Computed values

When monoclinic SnSi2 in Pm is calculated with HSE06, the calculated band-gap energy is 0.76 eV.
When rhombohedral NiAgRh5 in R3m is calculated with PET-OMat-S (machine-learned potential), the VRH shear modulus G is 97.87 GPa, the VRH Young's modulus is 252.6 GPa, the elastic tensor component C11 is 376.3 GPa, the elastic tensor component C12 is 136.4 GPa, the elastic tensor component C13 is 109.6 GPa and the elastic tensor component C33 is 346.5 GPa.
When monoclinic IrCo2AgAl4 in C2/m (R-3m configuration) is calculated with PBEsol, the average volume per atom is 13.0 Å^3/atom.
We ran MACE-MPA-0 (machine-learned potential) on tetragonal VFeCoGa in P4/nmm and found that its average volume per atom is 11.8 Å^3/atom.
When cubic FeGa in Pm-3m is calculated with LDA, the calculated band-gap energy is 0.00 eV.
When La3TiO4Cl5 in Pnma (-2% biaxial strain in the (100) plane) is calculated with HSE06, the a is 17.23 Å, the b-axis length is 3.974 Å, the lattice constant c is 14.46 Å, the density is 4.733 g/cm³, the mean nearest-neighbour distance is 2.405 Å and the shortest La–X distance (X in the first shell) is 2.239 Å. In the lab, La3TiO4Cl5 (Pnma) shows a = 16.76, b = 4.099, c = 14.634 Å (single crystal, single-crystal structure determination, on the paper's own axes).
We ran LDA on tetragonal Bi3S3O2 in I4/mmm (under an applied pressure of 4 GPa) (remark: doubtful: the gap is so narrow that the bands may be crossed or inverted) and found that its calculated lowest direct band-gap energy E_dir is 0.125 eV.
When tetragonal ZrIr2Co in P4/mmm is calculated with PET-OMat-S (machine-learned potential), the bulk elastic modulus is 235 GPa.
We ran PET-OMat-S (machine-learned potential) on Mn2Zr2CSi2 in I4/mmm and found that its elastic tensor component C44 is 77.08 GPa, its polycrystalline Poisson's ratio ν (Hill average) is 0.249, its isotropic aggregate VP is 6.776 km s⁻¹, its isotropic aggregate VS is 3.918 km s⁻¹ and its elastic-constant Debye temperature TD is 536.8 K.
We ran r2SCAN on monoclinic Ca2ScAgS4 in P2/m and found that its average volume per atom is 21.1 Å^3/atom.
When C8H19AlCl2N2 in P21 is calculated with HSE06+D3, the CBM effective mass is 1.04 m_0.
When PdNi3 in C2/m (no spin) is calculated with HSE06, the D(E) averaged from about 0.2 eV below to about 0.2 eV above EF is 0.979 states/eV per atom and the average band velocity magnitude at EF is 3.144 10⁵ m/s.
We ran HISS on tetragonal NbF4 in I4/mmm (+2% (001) biaxial strain) and found that its D(E) averaged from about 0.2 eV below to about 0.2 eV above EF is 0.292 states/eV per atom.
When Lu2Ni8ZnAu in P-4m2 is calculated with PET-OMat-S (machine-learned potential), the average volume per atom is 13.5 Å^3/atom.
We ran r2SCAN on tetragonal CoPt2 in I41/amd (magnetic ordering: ferromagnetic) and found that its a is 3.833 Å, its lattice constant c is 23.09 Å, its density is 17.58 g/cm³ and its mean nearest-neighbour distance is 2.668 Å.
When rhombohedral Cu6S3Se2Te in R3m is calculated with r2SCAN, the ΔHf is -0.21 eV/atom.
When orthorhombic ordered InAs0.25Sb0.75 in Fmm2 is calculated with r2SCAN, the calculated band-gap energy is 0.00 eV.
We ran SevenNet-0 (machine-learned potential) on Rb2Li2SeTe in P4mm and found that its elastic tensor component C44 is 9.45 GPa, its polycrystalline Poisson's ratio ν (Hill average) is 0.259, its isotropic aggregate VP is 2.819 km s⁻¹, its isotropic aggregate VS is 1.608 km s⁻¹ and its elastic-constant Debye temperature TD is 171.3 K.
When tetragonal UBi2 in P4/nmm is calculated with rVV10 (remark: not the ground state), the D(E) averaged from about 0.2 eV below to about 0.2 eV above EF is 2.178 states/eV per atom, the near-EF spin polarization is 76.54 % and the largest atomic spin magnetic moment is 2.196 μ_B. When it is measured, the ordered moment is 2.1 μB (for U, 80 K).
We ran HSE06 on Au2MgSiSeTe3 in P1 and found that its calculated lowest direct band-gap energy E_dir is 1.727 eV.
We ran M06-SX on orthorhombic SrNb2O6 in Pmma and found that its E_onset (α = 10 μm⁻¹) is 5.053 eV, its R at 589 nm is 13.56 %, its index of refraction at 589 nm is 2.166, its k (589 nm) is 0.000, its index of refraction at 193 nm is 2.620 and its k (193 nm) is 1.193.
We ran PET-OMat-S (machine-learned potential) on monoclinic CsHP2MoO9 in P21/c and found that its bulk elastic modulus is 20 GPa.
When trigonal MgZn5Se2Te4 in P3m1 is calculated with r2SCAN, the reciprocal of the direction-averaged inverse hole effective mass is 0.348 m_0.
When wurtzite MgTe in P63mc is calculated with r2SCAN (remark: without LO-TO splitting), the highest phonon wavenumber at q = 0 (without LO–TO splitting) is 263 cm-1.
When pilsenite (Bi4Te3) is calculated with MACE-MPA-0 (machine-learned potential), the average volume per atom is 36.4 Å^3/atom. Measurements on Bi4Te3 (R-3m) find a volume of 34.22 Å³/atom (diffraction).
We ran PBEsol on tetragonal CrZn in P4/nmm (90° spiral magnetic order) and found that its average volume per atom is 12.5 Å^3/atom.
We ran PBEsol on tetragonal IrNi6Cu in P4/mmm and found that its D(E) averaged from about 0.2 eV below to about 0.2 eV above EF is 1.547 states/eV per atom, its near-EF spin polarization is -19.95 % and its largest atomic spin magnetic moment is 0.444 μ_B.
When TiAgCo2 in P4/mmm is calculated with r2SCAN (remark: doubtful), the calculated band-gap energy is 0.00 eV.
We ran HSE06+D3 on monoclinic C2As2F12N2Te4 in P21/c (under an applied pressure of 0.5 GPa) and found that its d_max from N to its first coordination shell is 1.153 Å and its (V − V0)/V0 is -3.584 %.
When a nanosheet of MgSi12 is calculated with LDA (remark: doubtful), the D(E) averaged from about 0.2 eV below to about 0.2 eV above EF is 0.366 states/eV per atom.
When monoclinic SrLaZn2Si2 in C2/m is calculated with N12 (remark: doubtful: it includes the strain energy of another functional's geometry), the ΔHf is -0.48 eV/atom.
We ran HSE06 on orthorhombic CsPbBr3 in Cmcm (uniaxial ε_[100] = +2%, ε⊥ = 0) and found that its calculated band-gap energy is 3.60 eV.